Relaxed structures from a DFT study of interstitial Cr in Si3N4 (P31c)

They can include metastable forms and reference structures, such as a clean host or a free molecule. Learned potentials proposed many of the starting structures, and made any amorphous part.

A periodic cell (CrN48Si36, atomic moments summing to 3.4 μB), relaxed in r2SCAN with forces of up to 0.26 eV/Å left:
85
Lattice="3.8763 -6.7139 5.6197 -7.7525 0 5.6197 -3.8763 -6.7139 -5.6197" pbc="T T T"
N -3.88 -6.738 -3.969
N -2.729 -8.913 -2.556
N -6.312 -6.701 -2.593
N -2.609 -4.617 -2.588
N -1.68 -11.133 -1.26
N -5.05 -9.334 -1.254
N -8.819 -6.428 -1.312
N -1.144 -2.646 -1.272
N -3.812 -6.73 -1.182
N -0.961 -6.372 -1.241
Si -5.445 -6.192 -1.181
Si -2.51 -5.608 -1.16
N -5.613 -4.429 -1.229
Si -3.568 -8.446 -1.132
Si -1.338 -10.004 0.012
Si -6.218 -9.542 0.019
Si -0.189 -7.271 0.014
Si -5.184 -3.271 0.017
Si -2.283 -2.907 0.01
Si -7.968 -7.079 0.137
N -2.617 -8.851 0.243
N -6.172 -6.837 0.196
N -2.656 -4.59 0.221
Cr -7.599 -4.65 0.265
N -0.994 -7.051 1.547
N -1.683 -2.331 1.542
N -1.138 -10.824 1.552
N -5.536 -9.043 1.561
N -4.999 -4.092 1.551
Si -1.629 -0.597 1.642
Si 0.329 -11.761 1.652
Si -10.352 -7.903 1.689
Si -2.522 -7.858 1.66
Si -5.436 -7.319 1.661
N -8.818 -7.184 1.694
N -3.816 -6.726 1.676
Si -3.527 -5.027 1.656
N -7.734 -4.482 2.443
N -3.872 -11.212 2.505
N -0.003 -4.503 2.509
Si -4.089 -12.906 2.82
Si -2.302 -10.562 2.816
Si -5.223 -10.174 2.816
Si -7.956 -6.206 2.806
Si -0.216 -6.18 2.824
Si 1.566 -3.856 2.827
Si -6.142 -3.817 2.836
Si -9.104 -3.442 2.818
Si -1.334 -3.443 2.836
N -6.524 -11.297 3.034
N -2.643 -8.872 3.045
N -6.289 -6.675 3.022
N 1.43 -6.702 3.037
N -2.617 -4.599 3.042
N -6.542 -2.142 3.035
Si -6.453 -12.32 4.43
N -5.003 -9.361 4.363
N -1.023 -6.415 4.357
N -5.551 -4.384 4.366
Si -3.538 -8.409 4.456
N -3.857 -6.712 4.471
Si -5.487 -6.123 4.463
Si 2.249 -6.149 4.464
Si -2.547 -5.575 4.472
Si -7.43 -1.713 4.47
N -7.74 -8.964 5.314
N 0.025 -8.963 5.295
N -3.896 -2.143 5.375
Si -6.172 -9.614 5.632
Si -0.213 -7.277 5.619
Si -5.208 -3.227 5.647
N -6.527 -11.314 5.843
N -2.61 -8.835 5.849
N 1.425 -6.754 5.841
N -6.301 -6.748 5.843
N -2.693 -4.541 5.837
N -6.547 -2.145 5.866
N -5.56 -9.029 7.165
N -1.006 -7.038 7.151
N -5.046 -4.099 7.165
Si -2.542 -7.831 7.279
Si -5.488 -7.291 7.273
N -3.858 -6.71 7.276
Si -3.569 -4.997 7.263
N -3.884 -6.73 10.08

A periodic cell (CrN96Si72, atomic moments summing to 3.4 μB), relaxed in r2SCAN with forces of up to 0.10 eV/Å left:
169
Lattice="0 13.4278 0 11.6288 6.7139 0 -3.8763 6.7139 -11.2395" pbc="T T T"
Si 3.656 12.876 -11.234
Si -1.357 16.87 -11.229
Si 1.56 17.247 -11.232
Si 7.539 19.602 -11.228
Si 2.53 23.581 -11.235
Si 5.45 23.963 -11.233
N -2.671 8.857 -11.026
N 1.25 11.312 -11.018
N -2.445 13.408 -11.022
N 5.299 13.405 -11.02
N 1.205 15.56 -11.02
N -2.636 18.028 -11.017
N 5.122 18.031 -11.012
N 1.424 20.115 -11.031
N 5.081 22.278 -11.02
N 2.719 9.334 -9.697
N -1.688 11.122 -9.705
N 2.85 13.125 -9.702
N 6.586 16.049 -9.715
N -1.159 16.052 -9.7
N 2.184 17.829 -9.707
N -1.026 19.834 -9.724
N 6.733 19.84 -9.696
N 6.067 24.546 -9.707
Si 1.321 12.308 -9.597
Si -1.623 12.856 -9.597
Si 6.122 12.853 -9.594
N 0.006 13.43 -9.59
N 7.751 13.436 -9.594
Si 0.315 15.133 -9.595
Si 8.058 15.138 -9.607
Si -2.56 19.027 -9.595
Si 5.2 19.022 -9.589
Si 2.249 19.562 -9.609
N 3.88 20.142 -9.598
Si 4.194 21.842 -9.594
N -0.009 8.952 -8.753
N 3.875 15.673 -8.743
N 7.763 22.39 -8.733
Si -0.226 7.255 -8.442
Si 1.561 9.602 -8.437
Si -1.359 9.99 -8.438
Si 3.649 13.989 -8.427
Si -2.294 16.333 -8.416
Si 5.448 16.319 -8.434
Si 2.524 16.709 -8.424
Si 7.547 20.702 -8.428
Si 6.406 23.422 -8.43
N -2.659 8.863 -8.219
N 1.212 11.293 -8.21
N -2.437 13.466 -8.209
N 5.29 13.454 -8.213
N 1.245 15.551 -8.214
N -2.672 18.017 -8.208
N 5.093 18.004 -8.208
N 1.43 20.176 -8.231
N 5.129 22.261 -8.211
N -1.064 7.031 -6.939
N 2.134 9.012 -6.87
N -1.142 10.798 -6.887
N 6.585 10.816 -6.901
N 2.843 13.75 -6.891
N 6.06 15.744 -6.898
N -1.672 15.772 -6.884
N 2.715 17.533 -6.899
N 6.75 20.461 -6.892
Si 2.292 7.252 -6.813
Si 8.061 11.731 -6.781
Si 0.324 11.753 -6.795
N 0.006 13.447 -6.782
N 7.735 13.432 -6.788
Si -1.62 14.038 -6.782
Si 6.111 14.01 -6.787
Si 1.316 14.583 -6.778
Si 9.043 14.554 -6.821
Si 4.195 18.436 -6.784
N 3.925 20.144 -6.813
Si 5.22 21.271 -6.788
N 3.88 11.198 -5.94
N 7.752 17.906 -5.941
N -0.019 18.01 -5.883
Si 2.542 10.167 -5.613
Si 5.453 10.543 -5.619
Si 3.65 12.887 -5.622
Si -1.334 16.928 -5.608
Si 6.402 16.866 -5.62
Si 1.541 17.326 -5.618
Si 9.315 17.259 -5.617
Si 7.545 19.596 -5.621
Si -0.213 6.358 -5.502
N 1.572 6.58 -5.439
Cr 0.084 8.816 -5.4
N 5.089 8.855 -5.403
N 1.254 11.335 -5.403
N 8.954 11.298 -5.388
N 5.291 13.41 -5.401
N 1.183 15.614 -5.41
N 8.97 15.557 -5.407
N 5.13 18.026 -5.399
N 9.187 20.125 -5.406
N -1.168 2.638 -4.081
N 2.737 9.344 -4.077
N 6.055 11.111 -4.081
N 2.851 13.131 -4.086
N 6.601 16.046 -4.087
N 2.211 17.816 -4.069
N 9.931 17.838 -4.082
N 6.746 19.823 -4.086
Si 2.303 6.112 -3.968
N -1.071 6.273 -3.951
N 3.92 6.715 -3.957
Si 4.211 8.414 -3.972
Si 1.318 12.326 -3.971
Si 9.024 12.259 -3.95
Si 6.111 12.847 -3.977
N 0.003 13.446 -3.975
N 7.738 13.42 -3.972
Si 8.066 15.114 -3.978
Si 0.307 15.157 -3.981
Si 5.217 19.012 -3.971
Si 10.004 19.578 -3.977
N 0 8.957 -3.185
N 7.745 8.936 -3.118
N 3.885 15.664 -3.112
Si -0.223 7.236 -2.816
Si 7.533 7.255 -2.804
Si 1.59 9.615 -2.8
Si 9.313 9.592 -2.804
Si 6.409 9.99 -2.799
Si 3.659 13.981 -2.806
Si 5.457 16.315 -2.805
Si 2.533 16.695 -2.804
Si 10.261 16.71 -2.805
N 1.441 6.753 -2.61
N 5.128 8.832 -2.583
N 1.201 11.295 -2.596
N 8.898 11.255 -2.568
N 5.299 13.448 -2.589
N 1.249 15.542 -2.594
N 9.001 15.538 -2.594
N 5.099 18.001 -2.585
N 9.18 20.166 -2.587
N 2.723 4.093 -1.272
N 6.726 7.012 -1.273
N 2.17 9.031 -1.27
N 9.941 9.027 -1.273
N 6.577 10.806 -1.261
N 2.845 13.733 -1.281
N 10.626 13.766 -1.256
N 6.074 15.741 -1.273
N 10.474 17.511 -1.275
Si 4.196 5.011 -1.166
N 3.879 6.713 -1.161
Si 2.249 7.294 -1.171
Si 10 7.296 -1.162
Si 5.197 7.834 -1.164
Si 0.313 11.728 -1.163
N 0 13.428 -1.163
N 7.758 13.425 -1.162
Si 6.129 14.006 -1.17
Si 9.077 14.547 -1.164
Si 1.316 14.553 -1.17
Si 8.048 11.718 -1.147
N -0.002 4.485 -0.311
N 3.869 11.186 -0.315
N 7.757 17.904 -0.307
Si 1.572 3.832 -0.002
Si 10.276 10.161 -0.003
Si 3.656 12.875 -0.011

A periodic cell (CrN48Si36, charge -2, atomic moments summing to 1.7 μB), relaxed in r2SCAN with forces of up to 0.22 eV/Å left:
85
Lattice="3.8763 -6.7139 5.6197 -7.7525 0 5.6197 -3.8763 -6.7139 -5.6197" pbc="T T T"
N -3.922 -6.712 -3.952
N -2.713 -8.859 -2.58
N -6.41 -6.609 -2.61
N -2.647 -4.601 -2.593
N -1.691 -11.111 -1.267
N -5.047 -9.354 -1.276
N -5.564 -4.347 -1.309
N -1.178 -2.641 -1.268
Si -3.61 -8.407 -1.153
N -3.9 -6.699 -1.185
N -1.03 -6.389 -1.25
Si -5.537 -6.077 -1.223
Si -2.577 -5.59 -1.166
N -8.721 -6.515 -1.111
Si -1.363 -9.974 0.012
Si -0.223 -7.259 0.018
Si -5.248 -3.246 -0.014
Si -2.324 -2.876 0.008
Si -6.133 -9.717 0.073
Si -7.844 -7.329 0.123
N -2.627 -8.797 0.204
N -6.294 -6.598 0.201
N -2.677 -4.561 0.207
N -5.318 -8.925 1.421
N -1.193 -10.797 1.538
N -1.035 -7.008 1.532
N -5.042 -4.059 1.53
N -1.721 -2.301 1.547
Si -2.587 -7.812 1.643
Si -5.514 -7.25 1.585
N -8.788 -7.083 1.618
N -3.866 -6.659 1.635
Si -3.571 -4.985 1.629
Si 0.268 -11.723 1.657
Si -10.352 -7.846 1.658
Si -1.702 -0.546 1.669
Cr -7.438 -9.139 1.988
N -3.953 -11.101 2.511
N -7.771 -4.476 2.505
N -0.017 -4.487 2.501
Si -2.382 -10.509 2.795
Si -5.512 -10.122 2.816
Si -7.972 -6.165 2.842
Si -0.212 -6.181 2.804
Si -6.195 -3.808 2.804
Si 1.548 -3.83 2.827
Si -9.124 -3.437 2.81
Si -1.366 -3.439 2.82
Si -4.313 -12.76 2.867
N -6.191 -11.828 3.035
N -2.653 -8.809 3.03
N -6.321 -6.665 3.023
N 1.435 -6.683 3.021
N -2.636 -4.606 3.009
N -6.584 -2.127 3.023
N -1.021 -6.464 4.307
N -5.581 -4.39 4.341
N -5.035 -9.364 4.395
Si -3.593 -8.44 4.438
N -3.893 -6.734 4.42
Si -2.55 -5.655 4.395
Si -5.501 -6.128 4.451
Si 2.246 -6.139 4.457
Si -7.465 -1.726 4.462
Si -6.377 -12.459 4.573
N -0.007 -8.947 5.301
N -3.838 -2.298 5.316
N -7.758 -8.947 5.358
Si -6.183 -9.62 5.631
Si -0.238 -7.264 5.636
Si -5.24 -3.267 5.627
N -2.645 -8.809 5.835
N -6.337 -6.715 5.837
N 1.4 -6.73 5.826
N -2.567 -4.7 5.772
N -6.531 -2.128 5.849
N -6.578 -11.312 5.853
N -5.581 -9.017 7.168
N -1.025 -7.061 7.16
N -3.885 -6.657 7.243
N -5.05 -4.065 7.178
Si -2.593 -7.791 7.255
Si -5.474 -7.261 7.25
Si -3.398 -4.842 7.31
N -3.905 -6.763 10.151

A periodic cell (CrN48Si36, net moment 4 μB), relaxed in HSE06 with forces of up to 0.13 eV/Å left:
85
Lattice="3.8763 -6.7139 5.6197 -7.7525 0 5.6197 -3.8763 -6.7139 -5.6197" pbc="T T T"
N -3.876 -6.734 -3.968
N -2.719 -8.911 -2.562
N -6.312 -6.694 -2.597
N -2.609 -4.613 -2.588
N -1.677 -11.133 -1.258
N -5.042 -9.341 -1.253
N -8.806 -6.417 -1.299
N -1.151 -2.633 -1.267
N -3.807 -6.732 -1.181
N -0.966 -6.376 -1.249
Si -5.441 -6.2 -1.18
Si -2.513 -5.604 -1.161
N -5.592 -4.441 -1.235
Si -3.564 -8.446 -1.136
Si -1.341 -10.007 0.015
Si -6.21 -9.529 0.025
Si -0.198 -7.268 0.012
Si -5.186 -3.286 0.02
Si -2.288 -2.901 0.017
Si -7.937 -7.081 0.131
N -2.614 -8.851 0.24
N -6.15 -6.924 0.173
Cr -7.742 -4.554 0.213
N -2.662 -4.586 0.22
N -0.996 -7.045 1.546
N -1.68 -2.329 1.545
N -1.141 -10.827 1.552
N -5.528 -9.054 1.578
N -5.008 -4.105 1.555
Si -1.625 -0.596 1.643
Si 0.328 -11.756 1.653
Si -10.341 -7.896 1.683
Si -2.521 -7.861 1.66
Si -5.43 -7.331 1.662
N -8.812 -7.151 1.67
N -3.815 -6.729 1.679
Si -3.529 -5.029 1.657
N -3.864 -11.216 2.519
N -7.739 -4.471 2.468
N -0.001 -4.502 2.515
Si -4.091 -12.906 2.82
Si -2.296 -10.569 2.822
Si -5.213 -10.183 2.825
Si -7.955 -6.191 2.801
Si -0.218 -6.177 2.826
Si 1.568 -3.86 2.827
Si -6.147 -3.824 2.839
Si -9.105 -3.435 2.83
Si -1.329 -3.443 2.837
N -6.513 -11.309 3.03
N -2.645 -8.877 3.047
N -6.288 -6.667 3.012
N 1.431 -6.695 3.032
N -2.609 -4.604 3.037
N -6.543 -2.145 3.036
Si -6.452 -12.321 4.43
N -4.996 -9.378 4.382
N -1.028 -6.42 4.355
N -5.548 -4.386 4.368
Si -3.534 -8.409 4.46
N -3.858 -6.714 4.47
Si 2.249 -6.151 4.462
Si -5.486 -6.123 4.456
Si -2.549 -5.573 4.472
Si -7.428 -1.713 4.471
N -7.749 -8.96 5.316
N 0.02 -8.964 5.308
N -3.897 -2.147 5.383
Si -6.191 -9.599 5.637
Si -0.216 -7.28 5.621
Si -5.202 -3.232 5.649
N -6.537 -11.304 5.838
N -2.602 -8.833 5.85
N -6.301 -6.762 5.832
N 1.427 -6.761 5.839
N -2.69 -4.535 5.835
N -6.537 -2.143 5.863
N -5.564 -9.028 7.168
N -1.011 -7.036 7.152
N -5.045 -4.105 7.165
Si -2.545 -7.833 7.281
Si -5.489 -7.289 7.27
N -3.86 -6.711 7.272
Si -3.564 -4.999 7.258
N -3.881 -6.73 10.082

A periodic cell (CrN48Si36, charge -1, net moment 5 μB), relaxed in HSE06 with forces of up to 0.24 eV/Å left:
85
Lattice="3.8763 -6.7139 5.6197 -7.7525 0 5.6197 -3.8763 -6.7139 -5.6197" pbc="T T T"
N -3.903 -6.716 -3.958
N -2.681 -8.871 -2.592
N -6.408 -6.625 -2.612
N -2.628 -4.604 -2.609
N -1.694 -11.132 -1.284
N -5.044 -9.321 -1.304
N -1.033 -6.383 -1.27
N -5.579 -4.375 -1.298
N -1.17 -2.637 -1.286
Si -3.589 -8.405 -1.158
N -3.9 -6.7 -1.174
N -8.73 -6.504 -1.158
Si -5.55 -6.108 -1.208
Si -2.582 -5.578 -1.17
Si -1.358 -9.996 -0.005
Si -0.231 -7.256 0.003
Si -5.245 -3.253 -0.022
Si -2.319 -2.865 -0.009
Si -6.115 -9.605 0.051
Si -7.91 -7.314 0.065
N -2.585 -8.793 0.182
N -6.317 -6.68 0.222
N -2.67 -4.55 0.207
N -5.222 -8.911 1.365
N -1.176 -10.793 1.528
N -1.021 -7.032 1.528
N -5.039 -4.068 1.518
N -1.706 -2.295 1.527
Si 0.285 -11.724 1.642
Si -10.35 -7.852 1.64
Si -2.572 -7.831 1.635
Si -5.423 -7.246 1.584
N -8.768 -7.079 1.595
N -3.822 -6.639 1.646
Si -3.55 -4.958 1.643
Si -1.691 -0.549 1.664
N -3.941 -11.123 2.488
N -7.756 -4.463 2.486
N -0.04 -4.487 2.498
Si -5.477 -10.147 2.722
Si -4.289 -12.779 2.837
Si -2.372 -10.532 2.793
Si -0.232 -6.176 2.811
Si -7.968 -6.134 2.82
Si 1.531 -3.868 2.799
Si -6.178 -3.806 2.796
Si -9.114 -3.428 2.793
Si -1.368 -3.423 2.806
Cr -7.726 -8.976 2.931
N -6.205 -11.839 3.003
N -2.653 -8.83 3.022
N -6.318 -6.696 2.996
N 1.416 -6.688 3.014
N -2.64 -4.571 3.039
N -6.569 -2.133 3.015
N -5.045 -9.352 4.321
N -1.038 -6.417 4.331
N -5.562 -4.397 4.324
Si -3.585 -8.432 4.429
N -3.88 -6.717 4.438
Si -5.5 -6.136 4.439
Si -6.389 -12.457 4.543
Si 2.24 -6.162 4.45
Si -2.564 -5.59 4.454
Si -7.448 -1.736 4.454
N -7.749 -8.956 5.263
N -0.01 -8.947 5.28
N -3.84 -2.279 5.393
Si -6.156 -9.625 5.596
Si -0.245 -7.268 5.626
Si -5.216 -3.305 5.637
N -6.573 -11.308 5.827
N -2.647 -8.818 5.827
N -6.343 -6.742 5.813
N 1.399 -6.743 5.825
N -2.626 -4.581 5.835
N -6.5 -2.136 5.839
N -5.591 -9.02 7.138
N -1.032 -7.058 7.145
N -5.115 -4.191 7.133
Si -2.591 -7.802 7.248
Si -5.489 -7.264 7.239
N -3.89 -6.673 7.243
Si -3.472 -4.892 7.345
N -3.904 -6.772 10.142

A periodic cell (CrN48Si36, charge -2, net moment 2 μB), relaxed in HSE06:
85
Lattice="3.8763 -6.7139 5.6197 -7.7525 0 5.6197 -3.8763 -6.7139 -5.6197" pbc="T T T"
N -3.884 -6.727 -3.966
N -2.688 -8.885 -2.588
N -2.601 -4.631 -2.598
N -6.287 -6.639 -2.528
N -1.688 -11.13 -1.285
N -5.069 -9.369 -1.283
N -8.8 -6.441 -1.264
N -5.542 -4.325 -1.296
N -1.147 -2.667 -1.264
Si -3.585 -8.454 -1.162
N -3.838 -6.754 -1.177
N -1.03 -6.419 -1.241
Si -2.556 -5.598 -1.138
Si -5.419 -6.067 -1.024
Si -5.145 -3.096 -0.052
Si -1.328 -10.016 -0.008
Si -6.192 -9.603 0.031
Si -8.032 -7.343 0.012
Si -0.2 -7.294 0.006
Si -2.33 -2.903 0
N -2.609 -8.884 0.196
N -6.394 -6.882 0.2
N -2.724 -4.566 0.204
Cr -6.183 -4.949 0.885
N -1.15 -10.826 1.53
N -5.578 -9.024 1.548
N -0.984 -7.089 1.543
Si -3.902 -5.079 1.515
N -1.729 -2.301 1.536
Si -2.514 -7.904 1.633
N -8.81 -7.049 1.553
N -4.824 -3.459 1.614
Si 0.322 -11.745 1.656
Si -10.337 -7.859 1.663
Si -5.483 -7.181 1.707
N -3.794 -6.85 1.668
Si -1.65 -0.565 1.691
N -3.889 -11.205 2.512
N -7.715 -4.529 2.486
N -0.046 -4.487 2.492
Si -4.065 -12.888 2.849
Si -2.314 -10.562 2.805
Si -5.235 -10.15 2.801
Si -7.968 -6.224 2.846
Si -0.245 -6.175 2.811
Si 1.53 -3.856 2.816
Si -6.046 -3.812 2.822
Si -9.059 -3.481 2.815
Si -1.458 -3.488 2.791
N -6.511 -11.326 3.032
N -2.657 -8.887 3.022
N 1.416 -6.689 3.047
N -2.728 -4.644 2.959
N -6.603 -2.141 3.042
N -6.434 -6.938 3.179
N -1.052 -6.367 4.345
N -5.013 -9.367 4.356
Si -3.568 -8.394 4.412
N -3.918 -6.71 4.442
Si -2.616 -5.57 4.397
N -5.604 -4.427 4.392
Si -6.444 -12.322 4.451
Si -5.549 -6.168 4.451
Si 2.241 -6.142 4.472
Si -7.458 -1.721 4.463
N 0.074 -8.836 5.14
N -7.731 -8.981 5.314
N -3.917 -2.298 5.317
Si -6.159 -9.619 5.628
Si -0.216 -7.207 5.615
Si -5.256 -3.317 5.653
N -6.544 -11.307 5.84
N -2.595 -8.697 5.772
N -2.696 -4.59 5.833
N -6.324 -6.751 5.88
N 1.423 -6.68 5.879
N -6.518 -2.127 5.852
N -5.542 -9.052 7.166
N -0.998 -7.016 7.175
N -5.059 -4.127 7.18
Si -2.531 -7.848 7.275
Si -5.498 -7.309 7.289
N -3.869 -6.726 7.291
Si -3.568 -5.029 7.263
N -3.888 -6.726 10.099

A periodic cell (CrN48Si36, charge -3, net moment 3 μB), relaxed in HSE06 with forces of up to 0.20 eV/Å left:
85
Lattice="3.8763 -6.7139 5.6197 -7.7525 0 5.6197 -3.8763 -6.7139 -5.6197" pbc="T T T"
N -3.85 -6.721 -3.963
N -2.677 -8.845 -2.65
N -6.284 -6.689 -2.606
N -2.735 -4.553 -2.46
N -1.936 -11.09 -1.307
N -4.989 -9.358 -1.287
N -8.689 -6.556 -1.306
N -1.011 -6.391 -1.257
N -1.142 -2.68 -1.301
Si -3.489 -8.444 -1.162
Si -5.466 -6.156 -1.178
N -5.595 -4.422 -1.199
N -3.843 -6.739 -1.139
Si -2.559 -5.582 -1.138
Si -7.897 -7.385 -0.057
Si -1.177 -10.101 0.007
Si -6.109 -9.647 0.005
Si -0.182 -7.26 0.023
Si -5.22 -3.269 0.017
Si -2.282 -2.903 -0.023
N -2.556 -8.84 0.205
N -6.27 -6.821 0.204
N -2.65 -4.585 0.272
Cr -8.764 -5.055 0.559
Si 0.454 -11.693 1.526
N -5.522 -9.063 1.53
N -8.684 -7.102 1.535
N -1.017 -6.999 1.543
N -5.032 -4.108 1.545
N -1.692 -2.299 1.517
Si -2.513 -7.877 1.624
Si -10.303 -7.812 1.591
Si -1.585 -0.553 1.625
N -1.152 -10.752 1.674
Si -5.46 -7.339 1.652
N -3.844 -6.733 1.666
Si -3.551 -5.029 1.666
N -0.039 -4.465 2.384
N -7.765 -4.521 2.468
N -3.861 -11.191 2.584
Si -9.209 -3.481 2.711
Si -4.07 -12.89 2.831
Si -0.205 -6.137 2.796
Si -6.193 -3.837 2.801
Si 1.525 -3.823 2.773
Si -1.345 -3.425 2.783
Si -2.284 -10.525 2.865
Si -5.218 -10.161 2.868
Si -7.939 -6.222 2.858
N -6.464 -11.346 3.016
N -6.289 -6.686 3.022
N 1.424 -6.644 3.026
N -2.628 -4.581 3.047
N -6.535 -2.16 2.994
N -2.643 -8.828 3.053
N -5.073 -9.163 4.267
N -0.996 -6.39 4.34
N -5.569 -4.403 4.325
Si -3.578 -8.385 4.435
Si 2.273 -6.072 4.447
Si -7.456 -1.709 4.406
N -3.846 -6.675 4.467
Si -5.484 -6.137 4.464
Si -2.526 -5.582 4.461
Si -6.489 -12.206 4.616
N 0.011 -8.956 5.319
N -7.69 -8.879 5.314
N -3.819 -2.339 5.299
N -7.58 -11.191 5.492
Si -6.14 -9.814 5.645
Si -0.187 -7.259 5.62
Si -5.218 -3.296 5.613
N -2.621 -8.813 5.827
N 1.446 -6.731 5.827
N -6.469 -2.109 5.79
N -6.319 -6.637 5.861
N -2.618 -4.6 5.853
N -1.004 -7.02 7.144
N -5.027 -4.101 7.143
N -5.568 -8.936 7.178
N -3.857 -6.695 7.242
Si -2.552 -7.822 7.257
Si -5.501 -7.249 7.268
Si -3.529 -5.006 7.285
N -3.886 -6.755 9.995

A periodic cell (CrN48Si36, charge +4), relaxed in HSE06 with forces of up to 0.14 eV/Å left:
85
Lattice="3.8763 -6.7139 5.6197 -7.7525 0 5.6197 -3.8763 -6.7139 -5.6197" pbc="T T T"
N -3.89 -6.696 -3.978
N -2.627 -8.831 -2.616
N -6.343 -6.696 -2.583
N -2.626 -4.607 -2.567
N -1.657 -11.114 -1.288
N -5.022 -9.329 -1.288
N -5.589 -4.385 -1.284
N -1.12 -2.675 -1.258
Si -3.558 -8.413 -1.181
N -3.904 -6.712 -1.158
N -1.041 -6.415 -1.25
N -8.732 -6.284 -1.185
Si -5.518 -6.109 -1.19
Si -2.582 -5.593 -1.125
Si -7.983 -7.449 -0.078
Si -1.379 -9.984 -0.017
Si -6.126 -9.674 -0.017
Si -0.235 -7.288 0.043
Si -5.189 -3.26 -0.015
Si -2.296 -2.898 0.033
N -2.623 -8.809 0.203
N -6.479 -6.594 0.243
N -2.672 -4.577 0.234
Cr -8.337 -5.096 0.557
N -8.8 -6.867 1.446
N -1.133 -10.797 1.512
N -5.59 -9.001 1.505
N -1.04 -7.014 1.542
N -5.038 -4.112 1.511
N -1.652 -2.313 1.535
Si -10.378 -7.839 1.624
Si -2.571 -7.825 1.634
Si -5.52 -7.277 1.643
N -3.904 -6.71 1.633
Si -1.649 -0.589 1.644
Si 0.285 -11.73 1.706
Si -3.554 -5.018 1.655
N -7.78 -4.556 2.274
N -3.87 -11.164 2.463
N 0.008 -4.477 2.512
Si -4.068 -12.834 2.755
Si -2.295 -10.512 2.789
Si -5.218 -10.132 2.779
Si -0.229 -6.164 2.823
Si -6.124 -3.809 2.785
Si 1.579 -3.836 2.801
Si -1.344 -3.453 2.81
Si -9.189 -3.383 2.844
Si -7.965 -6.265 2.907
N -6.509 -11.292 3.019
N -2.67 -8.843 3.011
N -6.346 -6.742 3.049
N 1.417 -6.697 3.036
N -2.631 -4.604 3.035
N -6.576 -2.166 3.005
N -1.032 -6.431 4.349
N -5.656 -4.43 4.325
Si -6.506 -12.31 4.37
N -4.984 -9.395 4.367
Si -3.526 -8.407 4.442
Si -2.549 -5.61 4.446
Si -7.431 -1.714 4.443
N -3.881 -6.72 4.455
Si -5.506 -6.166 4.468
Si 2.215 -6.13 4.459
N -7.758 -8.978 5.299
N 0.027 -8.947 5.315
N -3.852 -2.345 5.256
Si -6.175 -9.493 5.609
Si -0.219 -7.263 5.625
Si -5.243 -3.334 5.612
N -2.623 -8.851 5.84
N -6.326 -6.801 5.832
N -2.639 -4.616 5.846
N -6.428 -2.06 5.798
N -6.319 -11.324 5.896
N 1.42 -6.73 5.851
N -5.041 -4.121 7.134
N -5.553 -9.021 7.161
Si -2.563 -7.839 7.247
N -1.032 -7.029 7.181
Si -3.563 -5.023 7.242
Si -5.501 -7.268 7.284
N -3.87 -6.719 7.278
N -3.887 -6.722 10.082

A periodic cell (CrN48Si36, charge +4, net moment 2 μB), relaxed in HSE06:
85
Lattice="3.8763 -6.7139 5.6197 -7.7525 0 5.6197 -3.8763 -6.7139 -5.6197" pbc="T T T"
N -3.885 -6.693 -3.961
N -2.627 -8.818 -2.608
N -6.337 -6.698 -2.581
N -2.631 -4.61 -2.564
N -1.664 -11.111 -1.285
N -5.017 -9.326 -1.285
N -5.613 -4.4 -1.267
N -1.131 -2.655 -1.254
Si -3.55 -8.418 -1.17
N -1.046 -6.415 -1.25
N -8.741 -6.314 -1.209
Si -5.524 -6.126 -1.175
N -3.901 -6.712 -1.078
Si -2.576 -5.585 -1.125
Si -7.992 -7.459 -0.073
Si -1.377 -9.988 -0.009
Si -6.13 -9.667 -0.02
Si -0.238 -7.291 0.027
Si -5.189 -3.268 -0.01
Si -2.294 -2.887 0.026
N -2.629 -8.814 0.221
N -6.457 -6.633 0.247
N -2.682 -4.572 0.241
Cr -8.242 -5.096 0.458
N -8.782 -6.87 1.446
N -1.136 -10.807 1.516
N -5.587 -9.015 1.512
N -1.033 -7.011 1.539
N -5.053 -4.114 1.52
N -1.659 -2.307 1.535
Si -10.351 -7.817 1.627
Si -1.64 -0.582 1.643
Si 0.308 -11.721 1.683
Si -2.535 -7.849 1.653
Si -5.558 -7.297 1.654
N -3.901 -6.714 1.726
Si -3.56 -4.979 1.669
N -7.794 -4.501 2.364
N -3.872 -11.18 2.464
N 0.015 -4.468 2.502
Si -4.076 -12.853 2.767
Si -2.297 -10.542 2.786
Si -5.223 -10.157 2.781
Si -0.212 -6.154 2.81
Si -6.172 -3.808 2.786
Si 1.584 -3.82 2.805
Si -9.155 -3.409 2.847
Si -1.33 -3.437 2.804
Si -7.983 -6.204 2.897
N -6.514 -11.31 3.01
N -2.669 -8.863 3.021
N -6.362 -6.723 3.047
N 1.429 -6.69 3.022
N -2.622 -4.59 3.039
N -6.564 -2.142 3.013
N -1.019 -6.43 4.336
N -5.645 -4.417 4.324
Si -6.505 -12.301 4.393
N -4.999 -9.408 4.367
Si -3.537 -8.46 4.445
N -3.881 -6.723 4.398
Si -2.509 -5.59 4.441
Si -7.438 -1.706 4.444
Si -5.548 -6.139 4.46
Si 2.221 -6.127 4.452
N -7.765 -8.974 5.296
N 0.019 -8.952 5.309
N -3.851 -2.351 5.252
Si -6.195 -9.533 5.621
Si -0.209 -7.267 5.62
Si -5.251 -3.32 5.611
N -2.628 -8.856 5.839
N -6.33 -6.792 5.825
N 1.426 -6.731 5.844
N -2.638 -4.617 5.839
N -6.434 -2.052 5.804
N -6.366 -11.312 5.881
N -5.042 -4.11 7.132
N -5.565 -9.032 7.163
Si -2.549 -7.845 7.246
N -1.027 -7.028 7.165
N -3.873 -6.721 7.185
Si -3.569 -5.011 7.236
Si -5.513 -7.293 7.269
N -3.889 -6.717 10.052
